DFT results

As measured, OsB2 (Pmmn) has an electron–phonon coupling constant of 0.41 (orthorhombic, ceramic, by McMillan's formula, heat capacity and Tc). r²SCAN predicts that orthorhombic OsB2 [Pmmn] has an electron-phonon coupling constant λ of 0.484 and an electrons' mean free path at 300 K of 6.887 nm.

r²SCAN gives MoNi2 [Cmcm] an electron-phonon coupling constant λ of 0.211 and an electrons' mean free path at 300 K of 9.111 nm.

r²SCAN gives C2 Nb1 Ti1 [Pmmn] an electron-phonon coupling constant λ of 0.613 and an electrons' mean free path at 300 K of 5.111 nm.

r²SCAN predicts that CaCdCu4 [F-43m] has an electron-phonon coupling constant λ of 0.378 and an electrons' mean free path at 300 K of 8.721 nm.

r²SCAN predicts that Al3 Co1 Y2 [Cm] has an electron-phonon coupling constant λ of 0.788 and an electrons' mean free path at 300 K of 2.162 nm.

r²SCAN gives Mo1 N1 Zr1 [P4/nmm] (uniaxial strain ∥ [110]: -1%) an electron-phonon coupling constant λ of 0.484 and an electrons' mean free path at 300 K of 7.480 nm.

Measurements on unstrained NbN (phase not stated) find an electron–phonon coupling constant of 0.95 (femtosecond pump-probe reflectivity). GGA-PBEsol gives niobium mononitride [Cm] (using the WN cell parameters) an electron-phonon coupling constant λ of 0.289 and an electrons' mean free path at 300 K of 7.479 nm.

r²SCAN predicts that Ca1 Ga1 Sc1 Zn1 [F-43m] has an electron-phonon coupling constant λ of 0.352 and an electrons' mean free path at 300 K of 7.950 nm.

r²SCAN predicts that Ta2 W3 Zr1 [P2/m] has an electron-phonon coupling constant λ of 0.722 and an electrons' mean free path at 300 K of 4.814 nm.

r²SCAN predicts that YN2 [C2/c] has an electron-phonon coupling constant λ of 0.734 and an electrons' mean free path at 300 K of 3.164 nm.

GGA-PBEsol gives ReO3 [P4/mmm] an electron-phonon coupling constant λ of 0.200 and an electrons' mean free path at 300 K of 26.46 nm.

GGA-PBEsol predicts that CoGa2 [P4/mmm] (+2% biaxial strain in the (110) plane, other dimensions held) has an electron-phonon coupling constant λ of 0.367 and an electrons' mean free path at 300 K of 10.13 nm.